Formula & Space group & Method & Remark & Result & experiment \\
\hline
Hf2Ta2Se2Te5S & Cm & r²SCAN+rVV10 & doubtful: the cells may differ in a second way, such as a distortion that only some of them made, so their differences needn't come from the stated change & mass per unit volume 7.975 g/cc; mean nearest-neighbour distance 2.632 Å; average distance from Te to its 3 nearest neighbors 2.865 Å; average distance from S to its 3 nearest neighbors 2.468 Å & - \\
Ti$_{3}$MnCo$_{4}$ & Im$\bar{3}$m, cubic & r2SCAN & - & mass per unit volume 7.002 g/cc; mean nearest-neighbour distance 2.557 Å; cell length a 5.906 Å; average distance from Ti to its 8 nearest neighbors 2.557 Å; average distance from Mn to its 8 nearest neighbors 2.557 Å & - \\
TlAg$_{3}$Al$_{2}$F$_{10}$ & Pmm2, orthorhombic & rev-vdW-DF2 & - & mass per unit volume 5.081 g/cc; mean nearest-neighbour distance 1.955 Å; cell length a 6.356 Å; unit-cell parameter b 6.492 Å; unit-cell edge length c 6.114 Å; average distance from Tl to its 4 nearest neighbors 2.745 Å & - \\
V$_{4}$Co$_{3}$Ru & Im$\bar{3}$m, cubic & r2SCAN & - & mass per unit volume 8.043 g/cc; mean nearest-neighbour distance 2.528 Å; cell length a 5.837 Å; average distance from Ru to its 8 nearest neighbors 2.528 Å; average distance from Co to its 8 nearest neighbors 2.528 Å & - \\
WNi$_{2}$Si$_{3}$ & Pmc2$_{1}$, orthorhombic & r2SCAN & - & mass per unit volume 8.330 g/cc; mean nearest-neighbour distance 2.301 Å; cell length a 3.431 Å; unit-cell parameter b 8.642 Å; unit-cell edge length c 5.183 Å; average distance from W to its 10 nearest neighbors 2.618 Å & - \\
FePtO$_{3}$ & Cmmm, orthorhombic & r2SCAN & - & mass per unit volume 9.120 g/cc; mean nearest-neighbour distance 1.951 Å; cell length a 6.903 Å; unit-cell parameter b 9.913 Å; unit-cell edge length c 3.182 Å; average distance from Fe to its 4 nearest neighbors 1.988 Å & - \\
Ca$_{4}$Cd$_{3}$AuZn$_{8}$ & Cm, monoclinic & PBEsol & - & mass per unit volume 6.338 g/cc; mean nearest-neighbour distance 2.719 Å; cell length a 9.243 Å; unit-cell parameter b 13.29 Å; unit-cell edge length c 5.680 Å; lattice parameter β (conventional cell) 113.9 deg & - \\
Cu$_{4}$AlGa$_{3}$Te$_{8}$ & C2, monoclinic & r2SCAN & - & mass per unit volume 5.731 g/cc; mean nearest-neighbour distance 2.590 Å; cell length a 8.538 Å; unit-cell parameter b 12.01 Å; unit-cell edge length c 8.542 Å; lattice parameter β (conventional cell) 90.00 deg & - \\
BaPb$_{3}$Cu$_{4}$Te$_{8}$ & I4mm, tetragonal & r2SCAN & - & mass per unit volume 7.064 g/cc; mean nearest-neighbour distance 2.755 Å; cell length a 6.803 Å; unit-cell edge length c 20.66 Å; average distance from Ba to its 14 nearest neighbors 3.716 Å; average distance from Pb to its 14 nearest neighbors 3.952 Å & - \\
Ag6AsPS6 & R3 & r2SCAN & - & mass per unit volume 5.239 g/cc; mean nearest-neighbour distance 2.308 Å; cell length a 10.59 Å; unit-cell edge length c 9.251 Å; average distance from As to its 3 nearest neighbors 2.283 Å; average distance from P to its 3 nearest neighbors 2.145 Å & - \\
Y8Si3Ge5O28 & P1 & HSE06 & - & mass per unit volume 4.766 g/cc; mean nearest-neighbour distance 1.792 Å; cell length a 6.732 Å; unit-cell parameter b 6.762 Å; unit-cell edge length c 12.30 Å; average distance from Ge to its 4 nearest neighbors 1.752 Å & - \\
Ba$_{3}$CaTe$_{3}$Se & Amm2, orthorhombic & HSE06 & - & mass per unit volume 4.843 g/cc; mean nearest-neighbour distance 3.297 Å; cell length a 4.820 Å; unit-cell parameter b 13.50 Å; unit-cell edge length c 9.634 Å; average distance from Se to its 6 nearest neighbors 3.333 Å & - \\
Ba$_{2}$Ni$_{2}$Si$_{3}$Ge & Pm, monoclinic & PBEsol & - & mass per unit volume 5.729 g/cc; mean nearest-neighbour distance 2.593 Å; average distance from Ge to its 3 nearest neighbors 2.534 Å; average distance from Si to its 3 nearest neighbors 2.426 Å & - \\
VCr$_{2}$Co$_{3}$Rh$_{2}$ & C2/m, monoclinic & PBEsol & - & mass per unit volume 9.689 g/cc; mean nearest-neighbour distance 2.528 Å; cell length a 7.184 Å; unit-cell parameter b 7.114 Å; unit-cell edge length c 5.068 Å; lattice parameter β (conventional cell) 134.7 deg & - \\
Ba2Al3GaO8 & P3 & HSE06 & - & mass per unit volume 4.324 g/cc; mean nearest-neighbour distance 1.912 Å; cell length a 5.237 Å; unit-cell edge length c 8.945 Å; average distance from Al to its 4 nearest neighbors 1.749 Å; average distance from Ga to its 4 nearest neighbors 1.827 Å & - \\
ZrSnPtSe$_{4}$S$_{2}$ & Cm, monoclinic & r²SCAN+rVV10 & - & mass per unit volume 6.097 g/cc; mean nearest-neighbour distance 2.531 Å; cell length a 18.69 Å; unit-cell parameter b 3.737 Å; unit-cell edge length c 6.125 Å; lattice parameter β (conventional cell) 91.50 deg & - \\
Zr$_{2}$Br$_{3}$ClI$_{4}$ & P1, triclinic & HSE06+D3 & - & mass per unit volume 4.130 g/cc; mean nearest-neighbour distance 2.604 Å; cell length a 7.076 Å; unit-cell parameter b 7.875 Å; unit-cell edge length c 7.890 Å; mean nearest-neighbour distance of Br 2.475 Å & - \\
ordered Ta$_{2}$Se$_{1.5}$S$_{1.5}$ & Pm, monoclinic & r2SCAN & - & mass per unit volume 9.182 g/cc; mean nearest-neighbour distance 2.494 Å; cell length a 6.423 Å; unit-cell parameter b 3.367 Å; unit-cell edge length c 9.119 Å; lattice parameter β (conventional cell) 104.3 deg & - \\
Ag$_{2}$SnGeSi$_{2}$P$_{6}$ & P1, triclinic & r2SCAN & - & mass per unit volume 4.277 g/cc; mean nearest-neighbour distance 2.303 Å; cell length a 6.738 Å; unit-cell parameter b 6.759 Å; unit-cell edge length c 6.836 Å; average distance from Ge to its 4 nearest neighbors 2.352 Å & - \\
Sc$_{2}$GeO$_{5}$ & I4$_{1}$/amd, tetragonal & r2SCAN & - & mass per unit volume 3.798 g/cc; mean nearest-neighbour distance 1.890 Å; cell length a 5.745 Å; unit-cell edge length c 12.85 Å; average distance from Ge to its 4 nearest neighbors 1.750 Å & - \\
Al$_{6}$P$_{5}$As & C2, monoclinic & HSE06 & - & mass per unit volume 2.593 g/cc; mean nearest-neighbour distance 2.377 Å; cell length a 12.32 Å; unit-cell parameter b 5.509 Å; unit-cell edge length c 7.791 Å; lattice parameter β (conventional cell) 108.4 deg & - \\
K$_{2}$InTiCl$_{6}$ & R$\bar{3}$, rhombohedral & PBEsol & - & mass per unit volume 2.626 g/cc; mean nearest-neighbour distance 2.617 Å; cell length a 7.606 Å; unit-cell edge length c 17.18 Å; average distance from K to its 6 nearest neighbors 3.180 Å & - \\
Ag$_{2}$Sn$_{3}$SiAs$_{6}$ & P1, triclinic & PBEsol & - & mass per unit volume 5.612 g/cc; mean nearest-neighbour distance 2.483 Å; cell length a 7.224 Å; unit-cell parameter b 7.241 Å; unit-cell edge length c 7.268 Å; average distance from Sn to its 4 nearest neighbors 2.647 Å & - \\
CeY$_{3}$Ag$_{8}$In$_{4}$ & Pm$\bar{3}$m, cubic & PBEsol & - & mass per unit volume 8.717 g/cc; mean nearest-neighbour distance 2.970 Å; cell length a 6.906 Å; average distance from Ce to its 8 nearest neighbors 3.031 Å; average distance from Y to its 8 nearest neighbors 2.977 Å & - \\
Sr$_{4}$SnSiO$_{8}$ & F222, orthorhombic & r2SCAN & - & mass per unit volume 4.490 g/cc; mean nearest-neighbour distance 1.993 Å; cell length a 6.673 Å; unit-cell parameter b 10.61 Å; unit-cell edge length c 13.06 Å; average distance from Si to its 4 nearest neighbors 1.660 Å & - \\
La$_{2}$Rh$_{5}$B$_{4}$ & Fmmm, orthorhombic & r2SCAN & - & mass per unit volume 8.840 g/cc; mean nearest-neighbour distance 2.316 Å; cell length a 5.521 Å; unit-cell parameter b 10.05 Å; unit-cell edge length c 11.31 Å; average distance from Rh to its 4 nearest neighbors 2.169 Å & a = 5.515, b = 9.964, c = 11.343 Å (on the paper's own axes) \\
Ta$_{5}$Te$_{4}$ & I4/m, tetragonal & PBEsol & - & mass per unit volume 12.41 g/cc; mean nearest-neighbour distance 2.780 Å; cell length a 10.22 Å; unit-cell edge length c 3.623 Å; average distance from Ta to its 7 nearest neighbors 2.844 Å & - \\
Ba$_{2}$Sr$_{2}$SeTe$_{3}$ & Cmmm, orthorhombic & r2SCAN & - & mass per unit volume 4.827 g/cc; mean nearest-neighbour distance 3.364 Å; cell length a 9.589 Å; unit-cell parameter b 13.66 Å; unit-cell edge length c 4.787 Å; average distance from Ba to its 6 nearest neighbors 3.398 Å & - \\
Ag$_{2}$ZnCoTeO$_{6}$ & C2, monoclinic & r2SCAN & - & mass per unit volume 6.126 g/cc; mean nearest-neighbour distance 1.995 Å; cell length a 5.324 Å; unit-cell parameter b 9.200 Å; unit-cell edge length c 6.301 Å; lattice parameter β (conventional cell) 98.07 deg & - \\
Pd8SeS & P-4 & r2SCAN & - & mass per unit volume 10.38 g/cc; mean nearest-neighbour distance 2.410 Å; cell length a 5.216 Å; unit-cell edge length c 5.660 Å; average distance from Se to its 8 nearest neighbors 2.498 Å; average distance from S to its 8 nearest neighbors 2.409 Å & - \\
InBi2 & P6/mmm & r2SCAN & - & mass per unit volume 9.421 g/cc; mean nearest-neighbour distance 3.297 Å; average distance from Bi to its 11 nearest neighbors 3.520 Å & - \\
CsTl3K4S4 & Pm & r2SCAN & - & mass per unit volume 4.533 g/cc; mean nearest-neighbour distance 2.973 Å; cell length a 7.531 Å; unit-cell parameter b 5.052 Å; unit-cell edge length c 9.924 Å; lattice parameter β (conventional cell) 90.47 deg & - \\